rhombohedral Sc5Al2N7 (R-3m) | DFT-PBE | average volume per atom: 10.7 A^3/atom
orthorhombic SnC7 (Pmm2), at 2 gigapascals | PET-MAD-S 1.6 (machine-learned potential) | average volume per atom: 7.7 A^3/atom
kagome LuMn6Sn6 (P6/mmm) | MACE-MPA-0 (machine-learned potential) | average volume per atom: 18.2 A^3/atom
As2Se5 (Fdd2) | PBE+D3(BJ) | average volume per atom: 27.7 A^3/atom
hexagonal tin dioxide (P6222) | DFT-PBE | average volume per atom: 23.3 A^3/atom [experiment: SnO2 (P42/mnm): volume = 11.91 Å³/atom (diffraction)]
monoclinic TiW3 (P2/m) | PET-MAD-S 1.6 (machine-learned potential) | average volume per atom: 16.0 A^3/atom
In2PSb (R3m) | LAK | average volume per atom: 31.8 A^3/atom
GaAl2As3 (P3m1) | PBEsol+D3(BJ) | average volume per atom: 22.4 A^3/atom
orthorhombic vanadium pentasulfide (Pbam), at 10 gigapascals | DFT-PBEsol | average volume per atom: 16.2 A^3/atom
KNCO (R3m) | SevenNet-0 (machine-learned potential) | average volume per atom: 20.7 A^3/atom
trigonal Hg2STe (P3m1), +2% biaxial strain parallel to (0001) | PET-MAD-S 1.6 (machine-learned potential) | average volume per atom: 31.4 A^3/atom
rhombohedral ScBiAl2O6 (R3) | DFT (LDA) | average volume per atom: 10.1 A^3/atom
AgCuAl2 (Cm) | SevenNet-0 (machine-learned potential) | average volume per atom: 15.2 A^3/atom
rhombohedral Hf3Si3N8 (R-3m) | PET-OMat-S+D3(BJ) (machine-learned potential) | average volume per atom: 10.7 A^3/atom
tetragonal Cs2Pb2Cl3Br3 (P-4m2), +2% biaxial strain parallel to (001) | PET-OMAD-S (machine-learned potential) | average volume per atom: 39.4 A^3/atom
tetragonal Ga2AlP3 (I-4m2), at 8 gigapascals | PET-OMat-S (machine-learned potential) | average volume per atom: 19.2 A^3/atom
orthorhombic VWSi4 (Cmmm), uniaxially strained by +0.5% along [100] | DFT-PBEsol | average volume per atom: 13.0 A^3/atom
ZrCo2NiGe4 (Pm) | DFT-PBEsol | average volume per atom: 14.5 A^3/atom
Ge3N4 (P31c) | DFT-PBEsol | average volume per atom: 12.5 A^3/atom
zinc-blende gallium phosphide | PET-MAD-S 1.6 (machine-learned potential) | average volume per atom: 20.2 A^3/atom [experiment: volume = 20.24 Å³/atom (diffraction)]
trigonal In2Ga4As5Sb (P3m1) | DFT (r2SCAN) | average volume per atom: 25.7 A^3/atom
monoclinic Cd3MgSn2O8 (Pm), +2% biaxial strain parallel to (100) | SevenNet-l3i5 (machine-learned potential) | average volume per atom: 13.1 A^3/atom
rhombohedral Ga4PAs2Sb (R3m) | GFN1-xTB (tight binding) | average volume per atom: 24.8 A^3/atom
orthorhombic Mn2FeNi5 (Pmmm) | MEAM (force field) | average volume per atom: 11.4 A^3/atom
orthorhombic Nb8C5N (Cmmm), -0.5% biaxial strain parallel to (010) | DFT (LDA) | average volume per atom: 12.0 A^3/atom
rhombohedral perovskite lanthanum gallate | SevenNet-0 (machine-learned potential) | average volume per atom: 12.2 A^3/atom [experiment: volume = 11.91 Å³/atom (diffraction)]
tetragonal ZrWTe8 (P422), -1% biaxial strain parallel to (110) | DFT-PBEsol | average volume per atom: 28.4 A^3/atom
tetragonal stannous fluoride (P41212) | CHGNet 0.3.0 (machine-learned potential) | average volume per atom: 18.6 A^3/atom [experiment: SnF2 (P212121): volume = 18.11 Å³/atom (diffraction)]
AuCu3-type ScIn3 (Pm-3m) | DFT-PBEsol | average volume per atom: 22.1 A^3/atom [experiment: volume = 22.18 Å³/atom (diffraction)]
trigonal CdHgTe2 (P3m1) | MACE-MPA-0+D3(BJ) (machine-learned potential) | average volume per atom: 35.2 A^3/atom
cubic tungsten(VI) oxide (Pm-3m) | DFT (r2SCAN) | average volume per atom: 13.8 A^3/atom [experiment: WO3 (P21/c): volume = 13.24 Å³/atom (diffraction)]
orthorhombic In2AlN3 (Cmc21) | DFT-PBEsol | average volume per atom: 13.6 A^3/atom